{"formula": "SrLi2O2", "sg": "I4_1/amd", "xc": "r2SCAN", "volume [Å³ per atom]": 14}
{"formula": "Pd3Al", "sg": "Pm-3m", "xc": "r2SCAN", "volume [Å³ per atom]": 15}
{"formula": "Mg2TiGeO6", "sg": "Amm2", "case": "2 + 2 superlattice", "xc": "HSE06", "volume [Å³ per atom]": 9}
{"formula": "MgLaGa4", "sg": "F-43m", "xc": "HSE06", "volume [Å³ per atom]": 21}
{"formula": "LuScMn2Ru2Ge4", "sg": "C222", "xc": "r2SCAN", "volume [Å³ per atom]": 17}
{"formula": "TiAlRu", "sg": "Pmma", "case": "2 + 2 superlattice", "xc": "r2SCAN", "volume [Å³ per atom]": 15}
{"formula": "In2O3", "sg": "P-3m1", "xc": "SevenNet-l3i5 (machine-learned potential)", "volume [Å³ per atom]": 13, "experimental value": "In2O3 (R-3c): volume = 12.61 Å³/atom (diffraction)"}
{"formula": "TaP", "sg": "I41md", "xc": "PBEsol", "volume [Å³ per atom]": 15}